When Bi substituting for Te (next to 4 Cd) in Cd2HgTe3 (I-4m2) (1 in 15) is calculated with GGA-PBEsol (remark: doubtful), the total spin magnetic moment of the cell is 0.238 μB and the highest spin magnetic moment among all atomic sites is 0.044 μB.
We ran LDA on a (010)-oriented CuAl4 surface (Immm) (t_film = 7.7 Å) and found that its workfunction is 4.5 eV.
Experiment gives TiO2 (phase not stated) a band gap of 3.2 eV. When TiO2 (Pnma) is calculated with GGA-PBE, the computed maximum bandgap in the neighbourhood of the Fermi energy is 2.980 eV and the computed E_LUMO − E_HOMO is 2.980 eV.
We ran LDA on the neutral point defect V_{C} in Ge7C (P3m1) (32-atom supercell, C-rich conditions) (remark: doubtful: it includes the strain energy of another functional's geometry) and found that its E_f is -2.2 eV.
We ran r²SCAN on the point defect Al_{Si} (site 5 of 7) in Co3Pt5GeSi7 (Pm) (14.3% Al doping) and found that its density of states within about 0.4 eV of the Fermi energy is 0.215 states/eV per atom.
We ran LDA on a (0001)-oriented film of FeCo2 (approx. thickness: 12 Å, orientation: {111} (parent cubic basis), substitution: Pd for outermost Co) and found that its workfunction is 5.3 eV.
We ran PBEsol+D3(BJ) on the point defect Sb_{As} (site 1 of 4) in In5PAs4 (Cm) (substitution level 1/12) and found that its computed E_LUMO − E_HOMO is 0.000 eV.
Measurements on AgTlTe (Pnma) find a formation enthalpy of -62.8 kJ/mol (298 K, EMF). We ran GGA-PBE on AgTlTe (Pnma) and found that its formation energy from the elements is -0.2 eV atom⁻¹.
When a (110)-oriented PbGe surface (F-43m) (t_film = 11.4 Å) is calculated with LDA (remark: doubtful), the density of states within about 0.2 eV of the Fermi energy is 0.278 states/eV per atom.
When an atomically thin sheet of BN (P-6m2) (3 monolayers) is calculated with rev-vdW-DF2, the me* is 0.52 m0.
We ran GGA-PBEsol on Zn6SeTe5 (C2) and found that its cell volume per atom is 27 Å³ per atom.
In the lab, LaTe (Fm-3m) shows a = 6.436 Å (diffraction) and a density of 6.68 g/cm³ (cubic, theoretical density). We ran GGA-PBEsol on rock-salt LaTe (Fm-3m) and found that its a is 6.385 Å, its ρ_calc is 6.801 g/cm³, its mean NN distance is 3.192 Å and its shortest interatomic contact is 3.192 Å.